Computed values

- SrSe3 (space group P4/n, no. 85), temperature: 300: r2SCAN+rVV10 c-axis lattice thermal conductivity at 300 K from the Boltzmann transport equation with r2SCAN 1.12 W/m·K
- Si11As7 (space group P2/m, no. 10), temperature: 300: DFT-r2SCAN c-axis lattice thermal conductivity at 300 K from the Boltzmann transport equation with r2SCAN 13.80 W/m·K
- GaAl7Sb8 (space group F-43m), temperature: 300: r2SCAN+rVV10 c-axis lattice thermal conductivity at 300 K from the Boltzmann transport equation with r2SCAN 41.54 W/m·K
- Be3YO3F3 (space group R3, no. 146), temperature: 300, grain: 20: DFT-r2SCAN c-axis lattice thermal conductivity at 300 K from the Boltzmann transport equation with r2SCAN 6.66 W/m·K
- MgAgSb (space group I-4c2), temperature: 300: r2SCAN+rVV10 c-axis lattice thermal conductivity at 300 K from the Boltzmann transport equation with r2SCAN 0.54 W/m·K [experiment: thermal conductivity = 0.85 W/(m K) (300 K, less the electrons' part, fit to measured lattice thermal conductivity)]
- ilmenite-type magnesium metagermanate (space group R-3, no. 148), temperature: 300, grain: 20: DFT-r2SCAN c-axis lattice thermal conductivity at 300 K from the Boltzmann transport equation with r2SCAN 14.66 W/m·K
- TaAlN2 (space group P6_3/mmc, no. 194), temperature: 300: DFT-r2SCAN c-axis lattice thermal conductivity at 300 K from the Boltzmann transport equation with r2SCAN 35.07 W/m·K
- BaZrTe3 (space group Pnma), temperature: 300: r2SCAN+rVV10 c-axis lattice thermal conductivity at 300 K from the Boltzmann transport equation with r2SCAN 0.97 W/m·K
- SnGeTe2 (space group Cm, no. 8), temperature: 300: DFT-r2SCAN c-axis lattice thermal conductivity at 300 K from the Boltzmann transport equation with r2SCAN 1.97 W/m·K
- aluminum orthoarsenate (space group I4_1md, no. 109), temperature: 300: DFT-r2SCAN c-axis lattice thermal conductivity at 300 K from the Boltzmann transport equation with r2SCAN 30.52 W/m·K
- orthorhombic-I HfO2 (space group Pbca), temperature: 300: DFT-r2SCAN c-axis lattice thermal conductivity at 300 K from the Boltzmann transport equation with r2SCAN 14.93 W/m·K [experiment: HfO2 (monoclinic, P21/c): thermal conductivity = 1.14 W/(m K)]
- aluminium orthoborate (space group P6_322, no. 182), temperature: 300, grain: 20: DFT-r2SCAN c-axis lattice thermal conductivity at 300 K from the Boltzmann transport equation with r2SCAN 31.04 W/m·K
- CuBS2 (space group I-42d, no. 122), temperature: 300: DFT-r2SCAN c-axis lattice thermal conductivity at 300 K from the Boltzmann transport equation with r2SCAN 12.95 W/m·K
- SnPbCaTe3 (space group Imm2, no. 44), temperature: 300: r2SCAN+rVV10 c-axis lattice thermal conductivity at 300 K from the Boltzmann transport equation with r2SCAN 0.70 W/m·K
- BeCu2SiSe4 (space group I-42m, no. 121), temperature: 300: DFT-r2SCAN c-axis lattice thermal conductivity at 300 K from the Boltzmann transport equation with r2SCAN 6.58 W/m·K
- BeGeN2 (space group P-4m2), temperature: 300: r2SCAN+rVV10 c-axis lattice thermal conductivity at 300 K from the Boltzmann transport equation with r2SCAN 71.84 W/m·K
- AlZnAsSe (space group Pmm2, no. 25), temperature: 300: r2SCAN+rVV10 c-axis lattice thermal conductivity at 300 K from the Boltzmann transport equation with r2SCAN 14.51 W/m·K
- HfAlGaZnN4 (space group I-4, no. 82), temperature: 300: DFT-r2SCAN c-axis lattice thermal conductivity at 300 K from the Boltzmann transport equation with r2SCAN 29.05 W/m·K
- lithium digermanate (space group Imm2, no. 44), temperature: 300: DFT-r2SCAN c-axis lattice thermal conductivity at 300 K from the Boltzmann transport equation with r2SCAN 8.33 W/m·K
- BeCP2 (space group I-42d, no. 122), temperature: 300: DFT-r2SCAN c-axis lattice thermal conductivity at 300 K from the Boltzmann transport equation with r2SCAN 145.71 W/m·K
- AlSi2S (space group P-3m1, no. 164), temperature: 300: r2SCAN+D4 c-axis lattice thermal conductivity at 300 K from the Boltzmann transport equation with r2SCAN 2.57 W/m·K
- Cs5TlSc2B4O12 (space group P1, no. 1), temperature: 300: DFT-r2SCAN c-axis lattice thermal conductivity at 300 K from the Boltzmann transport equation with r2SCAN 0.41 W/m·K
- aluminium nitride (space group F-43m, no. 216), temperature: 300, grain: 20: r2SCAN+rVV10 c-axis lattice thermal conductivity at 300 K from the Boltzmann transport equation with r2SCAN 321.52 W/m·K [experiment: AlN (P63mc): thermal conductivity = 170 W/(m K) (manufacturer's data)]
- Mo3LaO6 (space group P-1, no. 2), temperature: 300: DFT-r2SCAN c-axis lattice thermal conductivity at 300 K from the Boltzmann transport equation with r2SCAN 7.59 W/m·K